| Formula | Symmetry | Case | Theory | Room-temperature resistivity [μΩ·cm] | lab value |
|---|---|---|---|---|---|
| L12 Ir3Zr | Pm-3m, no. 221 | - | r2SCAN meta-GGA | 9.3 | - |
| hexagonal B2Nb | - | -1% isotropic strain within the (11-20) plane | GGA-PBEsol | 7.8 | unstrained B2Nb (hexagonal, P6/mmm): resistivity = 32 μΩ cm |
| rutile-type O2Ru | - | - | GGA-PBEsol | 39.6 | resistivity = 35.2 μΩ cm (295 K) |
| Na | Im-3m | - | GGA-PBEsol | 3.6 | resistivity = 4.7 μΩ cm (bcc, 293 K) |
| Nb2AlC MAX phase | P63/mmc | on the lattice of Nb2GaC | GGA-PBEsol | 15.7 | unstrained Nb2AlC (P63/mmc): resistivity = 29 μΩ cm (300 K) |
| HfMoCN | P3m1 | - | GGA-PBEsol | 39.1 | - |
| hcp Sc | - | - | r2SCAN meta-GGA | 57.1 | resistivity = 61 μΩ cm (295 K) |
| rocksalt PSc | - | - | r2SCAN meta-GGA | 15.3 | - |
| Lu | P6_3/mmc, no. 194 | [0001] axis strained by +2%, remaining dimensions unchanged | GGA-PBEsol | 43.3 | unstrained Lu (hcp, P63/mmc): resistivity = 58.2 μΩ cm (298 K) |
| HfN2Ta | P-6m2, no. 187 | constrained to the HfMoN2 lattice | r2SCAN meta-GGA | 24.1 | - |
| ε-NTi2 | P4_2/mnm, no. 136 | under biaxial strain of +3.6% in the (001) plane, other dimensions fixed | GGA-PBEsol | 29.7 | - |
| LaRhSi3 | I4mm | on the lattice of LaRhGe3 | GGA-PBEsol | 37.2 | - |